Simulation summary

Task: estimate the DFT-PBEsol result for CsRbCaFI3 (space group Imm2).
Answer: calculated smallest direct gap 3.498 eV

Q: What does HSE12 give for LaAlTa2O8 (space group Imm2)?
A: The calculated smallest direct gap is 5.195 eV.

Task: estimate the DFT-HSE06 result for Cd3Zn2Te5 (space group R3m) (+1.5% uniaxial strain along [11-20]).
Answer: calculated smallest direct gap 1.538 eV, energy relative to the unstrained cell 1.065 meV/atom and uniaxial stress, positive in tension 0.692 GPa
As measured, Zn0.40Cd0.60Te (alloy, F-43m) has a band gap of 1.84 eV (film, 4.5 K, exciton photoluminescence plus binding energy).

Task: estimate the DFT-PBEsol result for hexagonal CdTe (+1% equibiaxial strain in (11-20)).
Answer: calculated smallest direct gap 0.594 eV
Experiment gives CdTe (P63mc) a band gap of 1.47 eV (film, UV-Vis absorption).

Q: What does evGW0@PBEsol give for Ge3Se4O2 (space group P1) ((010) plane strained biaxially by +2.4%, remaining dimensions unchanged)?
A: The calculated smallest direct gap is 2.681 eV.

Task: estimate the PBE0 result for Sr2CN2I2 (space group C2/m) (same cell size and shape as Ba2CN2I2).
Answer: calculated smallest direct gap 5.585 eV

Q: What does DSH give for rhombohedral BiFeO3 (+1% equibiaxial strain in (10-10))?
A: The calculated smallest direct gap is 4.504 eV and the largest spin moment on one atom is 4.336 μB.
As measured, unstrained BiFeO3 (perovskite, R3c) has an ordered moment of 3.7 μB (for Fe, neutron diffraction).

Q: What does DFT-HSE06 give for Li2Al2SeS3 (space group C2)?
A: The calculated smallest direct gap is 4.358 eV.

Task: estimate the GW (G₀W₀@HSE06) result for NaH3N3C3O3Cl (space group R3m) (-1.5% equibiaxial strain in (0001)).
Answer: calculated smallest direct gap 8.968 eV

Task: estimate the DFT-HSE06 result for Al3P2As (space group Imm2) (+1.5% equibiaxial strain in (100)).
Answer: calculated smallest direct gap 2.178 eV

Q: What does PBE0 give for CsRbCa2P2 (space group P4mm)?
A: The calculated smallest direct gap is 3.262 eV.

Task: estimate the HSE12s result for Zr3GeO8 (space group I-42m) (-2% biaxial strain in the (110) plane).
Answer: calculated smallest direct gap 6.053 eV